| formula | space group | system | experiment | method | density of states within about 0.2 eV of the Fermi energy [states/eV per atom] | highest spin moment of any atom [Bohr magnetons] |
|---|---|---|---|---|---|---|
| BaMn2Bi2 | I4/mmm | at 0.5 GPa | BaMn2Bi2 (ThCr2Si2-type, I4/mmm) at ambient pressure: ordered moment 3.83 μB (single crystal, for Mn, 4 K, single-crystal neutron diffraction) | DFT-PBEsol | 0.133 | 3.801 |